Computed values

Calculations on a Hf_Ti center in A15 Ti3Ir (Hf doping level: 16.7%) with DFT (PBEsol) yield a density of states within about 0.4 eV of the Fermi level of 1.226 states/eV per atom.
Calculations on the (1 1 0) face of NiCuAl2 intermetallic [P4/mmm] (6.2 Å thin film) with PET-MAD-S 1.6 (machine-learned potential) yield a surface energy of 1.39 J/m².
With r2SCAN meta-GGA, we obtain for the (110) surface of L10 NiPd [P4/mmm] (3.8 Å film) a work function of 4.97 eV.
Calculations on a neutral Al vacancy (next to 8 Al, 2 Nb and 2 W) in NbWAl6 [P4/mmm] (32-atom cell, from the pure elements) with MS2 (remark: doubtful: it includes the strain energy of another functional's geometry) yield a formation energy of 1.35 eV.
With HSE06@PBE, we obtain for a sheet of MoSSe [Cm] (2 layers) a calculated band gap of 1.66 eV. In experiments on MoSSe (P3m1), the optical gap is 1.78 eV (film, 1 layer, 0 K, photoluminescence of the neutral exciton).
With DFT (PBE), we obtain for a neutral Si vacancy in a sheet of HgSiCSe (under +1.5% of biaxial strain in its plane, 36-atom cell, from the pure elements) a formation energy of 0.18 eV.
With r2SCAN meta-GGA, we obtain for the (11-20) face of CoPtCu intermetallic [P3m1] (4.0 Å thin film) a magnetic moment of 0.84 μB per atom.
With optB86b-vdW, we obtain for Ge4 O2 Se1 Te1 [Pm] a volume of 21.0 Å³ per atom.
With DFT (PBE), we obtain for the hcp Al (0001) surface [P63/mmc] (7.0 Å thin film) (remark: doubtful) a density of states within about 0.2 eV of the Fermi level of 0.306 states/eV per atom.
Calculations on MgCdZn3S5 (magnesium cadmium zinc sulfide) [R3m] with WC (remark: doubtful: it includes the strain energy of another functional's geometry) yield a formation energy of -0.84 eV per atom.
With r2SCAN+D3(BJ)-ATM, we obtain for a Vac_Mg⁰ center (9-fold site) in YAgMg intermetallic [P31m] (27 atoms/cell) a density of states within about 0.4 eV of the Fermi level of 0.841 states/eV per atom.
With DFT (PBEsol), we obtain for a Si_Ga center in stannite CuZn2GaS4 (site fraction 1/4) a lattice constant a of 5.336 Å, a lattice constant c of 10.57 Å, a mean distance from the doped site to its 4 nearest neighbours of 2.293 Å and a change in volume per atom of 0.360 %.
Calculations on a Sn_Ga center in Ga1 In3 P3 Sb1 [R3m] (site fraction 1/4) with DFT (PBEsol) yield a calculated gap between filled and empty levels of 0.000 eV.
Calculations on a 2D sheet of Bi1 Sb1 Te3 [P21/m] (number of layers: 2) with RPBE+D3(BJ) yield an electron affinity of 4.26 eV.
Calculations on the (0 0 1) face of ZnP2 (zinc phosphide) [P41212] (13.8 Å thin film) with DFT (PBEsol) yield a mean distance to the nearest neighbour of 2.223 Å, a distance between the film's outermost nuclei of 11.98 Å and a shortest distance between two atoms of 2.171 Å.
With PET-OMat-S (machine-learned potential), we obtain for Pb5 S4 Te1 [C2/m] a volume of 28.7 Å³ per atom.
Calculations on a Sn_Ge center (site 5 of 9) in Ge3 Si1 [P3m1] (site fraction 1/27) with DFT (PBEsol) yield a lattice constant a of 3.975 Å, a lattice constant c of 19.68 Å, a mean distance from the doped site to its 4 nearest neighbours of 2.573 Å and a change in volume per atom of 1.307 %.
Calculations on the (1 0 0) face of ZrO2 (zirconium oxide) [Pca21] (5.3 Å thin film) with DFT-LDA (remark: doubtful: it includes the strain energy of another functional's geometry) yield a surface energy of 1.62 J/m². When ZrO2 (amorphous) is measured, the mean surface energy is 0.5 J/m² (surface in air, drop solution calorimetry).
Calculations on ZnHg3Cd4Te8 (zinc mercury cadmium telluride) [C2] with PET-OMat-S (machine-learned potential) yield a formation energy of -0.34 eV per atom.
With DFT (PBEsol), we obtain for the Ge1 Ni2 Si1 (0 1 0) surface [Pmc21] (5.7 Å thin film) a mean distance to the nearest neighbour of 2.261 Å, a distance between the film's outermost nuclei of 4.222 Å and a shortest distance between two atoms of 2.217 Å.
Calculations on the (1 0 0) face of Cu2As (copper arsenide) [P4/nmm] (7.5 Å thin film) with r2SCAN+rVV10 yield a work function of 5.01 eV.
With SevenNet-l3i5 (machine-learned potential), we obtain for Zn substituting for Sb in BiSbSeTe2 [R3m] (1 in 7) (remark: doubtful: it includes the strain energy of another functional's geometry) a substitution energy of -0.09 eV.
With DFT (PBE), we obtain for the (10-10) surface of wurtzite ZnO [P63mc] (8.5 Å film) an electron affinity of 4.80 eV. In the lab, it shows an electron affinity of 4.6 eV ((10-10) face).
With DFT-LDA, we obtain for the Ge1 Sb2 Sn1 (1 1 0) surface [I-42d] (5.7 Å thin film) a surface energy of 0.36 J/m².